Simulation summary

Calculations on Ge3 Mo1 Pt2 (space group Pmc2$_{1}$, #26) with DFT (r2SCAN) yield an atomic volume of 15.9 Å^3/atom.

Calculations on Hf2Zr3N4 (space group P-3m1) with SevenNet-l3i5 (machine-learned potential) yield an atomic volume of 13.4 Å^3/atom.

With PET-OMat-S (machine-learned potential), we obtain for MnPdAl2 (space group P4/mmm) an atomic volume of 13.9 Å^3/atom.

With LDA+U, we obtain for indium orthovanadate-III an atomic volume of 13.2 Å^3/atom. Experimentally, InVO4 (Cmcm) has a volume of 13.53 Å³/atom (diffraction).

With vdW-DF2, we obtain for Mg1 Pd4 Pt4 (space group I4/mmm, #139) an atomic volume of 17.0 Å^3/atom.

With DFT (PBEsol), we obtain for BaTiO3 (space group P21/m) an atomic volume of 18.8 Å^3/atom. In the lab, BaTiO3 (R3m) shows a volume of 12.83 Å³/atom (diffraction).

With MACE-MPA-0 (machine-learned potential), we obtain for Co2 Sc1 Sn1 (space group P4/mmm, #123) an atomic volume of 14.9 Å^3/atom. Experimentally, Co2 Sc1 Sn1 (Fm-3m) has a volume of 14.81 Å³/atom (diffraction).

Calculations on Ta2NbSiC4 (space group P3m1) with DFT (PBEsol) yield an atomic volume of 13.0 Å^3/atom.

With PET-OMat-S+D3(BJ) (machine-learned potential), we obtain for Ba1 Pd1 S1 Se1 (space group P2$_{1}$/m, #11) an atomic volume of 26.3 Å^3/atom.

Calculations on BaPdIn (space group P-62m) with SevenNet-0 (machine-learned potential) yield an atomic volume of 28.0 Å^3/atom.

With DFT (r2SCAN), we obtain for ordered In$_{0.25}$Ga$_{0.75}$As$_{0.25}$Sb$_{0.75}$ (space group Amm2, #38) an atomic volume of 28.8 Å^3/atom.

Calculations on Ca1 Ga3 In1 Ti2 (space group Fmm2, #42) with DFT (PBEsol) yield an atomic volume of 18.3 Å^3/atom.

With DFT (r2SCAN), we obtain for C1 Hf4 N1 (space group I$\bar{4}$m2, #119) an atomic volume of 15.9 Å^3/atom.

With DFT (PBEsol), we obtain for Hf2IrRhCo2Ga2 (space group P-4m2) an atomic volume of 14.3 Å^3/atom.

Calculations on Cs2IrOCl5 (space group Cmcm) with DFT (r2SCAN) yield an atomic volume of 28.8 Å^3/atom.

With SevenNet-l3i5 (machine-learned potential), we obtain for cubic strontium titanium oxide an atomic volume of 12.3 Å^3/atom. Measurements on it find a volume of 11.91 Å³/atom (diffraction).

With DFT (r2SCAN), we obtain for CuIn (space group I4/m) an atomic volume of 19.1 Å^3/atom.

With DFT (r2SCAN), we obtain for Li3Ag2O4 (space group C2/m) an atomic volume of 10.9 Å^3/atom.

Calculations on ordered Sc$_{0.5}$In$_{1.5}$TiZnN (space group Fmmm, #69) with PET-OMat-S (machine-learned potential) yield an atomic volume of 17.7 Å^3/atom.

With DFT (PBEsol), we obtain for Ir2 Rh1 (space group I4$_{1}$/amd, #141) an atomic volume of 13.9 Å^3/atom.

With hybrid DFT (HSE06), we obtain for strontium tin oxide (space group R$\bar{3}$c, #167) an atomic volume of 13.2 Å^3/atom. In the lab, SrSnO3 (Pnma) shows a volume of 13.07 Å³/atom (diffraction).

With PET-MAD-S 1.6 (machine-learned potential), we obtain for Au2 Pd1 Zn6 (space group C2/m, #12) an atomic volume of 14.8 Å^3/atom.

With DFT (PBEsol), we obtain for La5 Pb3 Zn1 (space group P6$_{3}$/mcm, #193) an atomic volume of 30.7 Å^3/atom.

Calculations on Ti4AuZn (space group P4/mmm) with DFT (r2SCAN) yield an atomic volume of 16.5 Å^3/atom.